Formula; Symmetry; Case; Theory; Remark; Result; observed
BaO6V2; C222, No. 21; Ge substituting for vanadium (Ge_V) (site 1 of 2), on 1 of 6 sublattice sites; HSE06; -; "calculated max. energy gap near E_F 2.094 eV; calculated HOMO-LUMO energy gap ΔE_HL 2.053 eV; total spin magnetic moment of the cell 1 μB; highest spin moment of any atom 0.451 μB"; -
Cs3Li2Br5; Imm2; neutral Cs vacancy (site 2 of 2), 30-atom cell; DD-PBE0; doubtful: the k-mesh, or the interpolation on it, may be too coarse; "calculated max. energy gap near E_F 5.955 eV; calculated HOMO-LUMO energy gap ΔE_HL 0.000 eV; total spin magnetic moment of the cell 1 μB"; -
S5Se5Sn4Ti; -; neutral vacancy on the Se sublattice (V_Se) (site 1 of 5) in a sheet, periodic cell with 30 atoms; HISS; -; "calculated max. energy gap near E_F 1.138 eV; calculated HOMO-LUMO energy gap ΔE_HL 1.138 eV"; -
ordered In0.25Al0.75As0.75Sb0.25; C2, No. 5; -; rev-vdW-DF2; -; "calculated max. energy gap near E_F 0.513 eV; calculated HOMO-LUMO energy gap ΔE_HL 0.513 eV"; -
B6CLi; Amm2, No. 38; neutral vacancy on the B sublattice (V_B) (site 3 of 5), periodic cell with 64 atoms; HSE06; doubtful: the run may have ended in a false, metastable or unconverged electronic or spin state; "calculated max. energy gap near E_F 0.376 eV; calculated HOMO-LUMO energy gap ΔE_HL 0.000 eV; total spin magnetic moment of the cell 0.500 μB; highest spin moment of any atom 0.042 μB"; -
ordered GaP0.5As0.5; Pmc2_1, No. 26; -; r2SCAN+D4; -; "calculated max. energy gap near E_F 1.504 eV; calculated HOMO-LUMO energy gap ΔE_HL 1.504 eV"; GaP0.5As0.5 (alloy, F-43m): band gap = 2.0 eV (300 K)
Al4CO4; Cmc2_1, No. 36; -; revTPSS; -; "calculated max. energy gap near E_F 3.959 eV; calculated HOMO-LUMO energy gap ΔE_HL 3.959 eV"; -
AlO6ScY2; C2/m, No. 12; S substituting for O (S_O) (3-fold site), on 1 of 36 sublattice sites; HSE06; -; "calculated max. energy gap near E_F 5.437 eV; calculated HOMO-LUMO energy gap ΔE_HL 5.437 eV"; -
rock salt CdSe; -; -; HSE06; -; "calculated max. energy gap near E_F 0.305 eV; calculated HOMO-LUMO energy gap ΔE_HL 0.305 eV"; CdSe (wurtzite, P63mc): band gap = 1.73 eV
BeCdHg6Se8; P-42m, No. 111; neutral vacancy on the Se sublattice (V_Se) (next to 1 Cd and 3 Hg), periodic cell with 32 atoms; evGW@r2SCAN; -; "calculated max. energy gap near E_F 0.988 eV; calculated HOMO-LUMO energy gap ΔE_HL 0.988 eV"; -
AgC4N3; Ima2, No. 46; B substituting for C (B_C) (site 3 of 3), on 1 of 32 sublattice sites; r2SCAN+D3(BJ); -; "calculated max. energy gap near E_F 3.155 eV; calculated HOMO-LUMO energy gap ΔE_HL 0.275 eV"; -
O9SnSr3Ti2; P-3m1, No. 164; neutral vacancy on the O sublattice (V_O) (next to 2 Ti), periodic cell with 30 atoms; HSE06; doubtful: the moment doesn't fit the electron count, so bands are partly filled on this k-mesh; "calculated max. energy gap near E_F 2.587 eV; calculated HOMO-LUMO energy gap ΔE_HL 0.000 eV; total spin magnetic moment of the cell 1.5 μB; highest spin moment of any atom 0.242 μB"; -
ordered Cd0.25Zn0.75S0.5Te0.5; P3m1, No. 156; -; HSE06; -; "calculated max. energy gap near E_F 1.311 eV; calculated HOMO-LUMO energy gap ΔE_HL 1.311 eV"; -
CdGa2Se2Te2; C2, No. 5; neutral vacancy on the Te sublattice (V_Te), periodic cell with 35 atoms; PBEsol; -; "calculated max. energy gap near E_F 1.061 eV; calculated HOMO-LUMO energy gap ΔE_HL 1.061 eV"; -
Ba3O5Si; P-43m, No. 215; neutral vacancy on the O sublattice (V_O) (4-fold site), periodic cell with 36 atoms; SOGGA11-X; -; "calculated max. energy gap near E_F 4.549 eV; calculated HOMO-LUMO energy gap ΔE_HL 4.549 eV"; -
F8Ge2Zr; C2/m, No. 12; Cl substituting for F (Cl_F) (site 3 of 3), on 1 of 32 sublattice sites; LC-ωPBE; doubtful: the cells may differ in a second way, such as a distortion that only some of them made, so their differences needn't come from the stated change; "calculated max. energy gap near E_F 11.05 eV; calculated HOMO-LUMO energy gap ΔE_HL 11.05 eV"; -
Al2As3In; P3m1, No. 156; -; HSE06; -; "calculated max. energy gap near E_F 1.634 eV; calculated HOMO-LUMO energy gap ΔE_HL 1.634 eV"; -
Cs3NaMo2O8; P-3m1; -; DD-RSH-CAM; -; "calculated max. energy gap near E_F 8.341 eV; calculated HOMO-LUMO energy gap ΔE_HL 8.341 eV"; -
Bi2MnO6Zn; R3, No. 146; -; GAM; -; "calculated max. energy gap near E_F 0.700 eV; calculated HOMO-LUMO energy gap ΔE_HL 0.700 eV"; -
PbSe2Sn; P-1, No. 2; neutral Pb antisite on the Sn site (Pb_Sn) (site 1 of 2), periodic cell with 24 atoms; CAM-B3LYP; -; "calculated max. energy gap near E_F 1.781 eV; calculated HOMO-LUMO energy gap ΔE_HL 1.781 eV"; -
ordered Zr0.75Ti0.25O2; P-43m, No. 215; N substituting for O (N_O) (4-fold site), dopant: N, 12.5%; HSE06; -; "calculated max. energy gap near E_F 3.348 eV; calculated HOMO-LUMO energy gap ΔE_HL 0.000 eV; total spin magnetic moment of the cell 1 μB; highest spin moment of any atom 0.495 μB"; -
ordered Cd0.25Hg0.5Zn0.25Te; P-4m2, No. 115; -; evGW0@r2SCAN; -; "calculated max. energy gap near E_F 0.692 eV; calculated HOMO-LUMO energy gap ΔE_HL 0.692 eV"; -
MoO3-II; P2_1/m, No. 11; Zn substituting for Mo (Zn_Mo), dopant: Zn, 12.5%; HSE06; doubtful; calculated max. energy gap near E_F 1.538 eV; undoped MoO3 (Pnma): band gap = 2.9 eV
K2MgH4Cr2O10; P-1; Cl substituting for O (site 2 of 5), 1 in 20; RS-DDH; -; "calculated max. energy gap near E_F 4.645 eV; calculated HOMO-LUMO energy gap ΔE_HL 4.645 eV; total spin magnetic moment of the cell 1 μB; highest spin moment of any atom 0.790 μB"; -
PbPdF4; I4/mcm; neutral Pd vacancy, 24-atom cell; r2SCAN+rVV10; doubtful; calculated max. energy gap near E_F 1.221 eV; -
orthorhombic GeMgN2; -; Ag substituting for Mg (Ag_Mg), on 1 of 8 sublattice sites; HSE06; -; "calculated max. energy gap near E_F 2.179 eV; calculated HOMO-LUMO energy gap ΔE_HL 0.922 eV; total spin magnetic moment of the cell 1 μB; highest spin moment of any atom 0.300 μB"; GeMgN2 (Pna21): band gap = 4.28 eV (film, optical transmittance)
IMgO6Tl; P312, No. 149; neutral He interstitial (He_i), periodic cell with 27 atoms; B3LYP; -; "calculated max. energy gap near E_F 2.373 eV; calculated HOMO-LUMO energy gap ΔE_HL 2.373 eV"; -
wolframite InO4Ta; P2/c, No. 13; P substituting for O (P_O) (next to 1 In and 2 Ta), dopant: P, 6.25%; PBEsol; doubtful: the cell isn't fully relaxed; "calculated max. energy gap near E_F 0.873 eV; calculated HOMO-LUMO energy gap ΔE_HL 0.356 eV"; -
O4Sc2Sr; Cmcm, No. 63; neutral vacancy on the O sublattice (V_O) (next to 4 Sc), periodic cell with 42 atoms; HSE06; -; "calculated max. energy gap near E_F 2.814 eV; calculated HOMO-LUMO energy gap ΔE_HL 1.244 eV"; -
ordered In0.25Al0.75P; R3m, No. 160; -; r2SCAN; -; "calculated max. energy gap near E_F 1.490 eV; calculated HOMO-LUMO energy gap ΔE_HL 1.490 eV"; -
BGa3P4; Amm2, No. 38; -; GW (G₀W₀@r2SCAN); -; "calculated max. energy gap near E_F 1.594 eV; calculated HOMO-LUMO energy gap ΔE_HL 1.594 eV"; -
AgGaGeSe4; I-4, No. 82; -; B3PW91; -; "calculated max. energy gap near E_F 2.482 eV; calculated HOMO-LUMO energy gap ΔE_HL 2.482 eV"; Ag0.5Ga0.5Ge0.5Se2 (alloy, I-42d): band gap = 1.85 eV (optical absorption)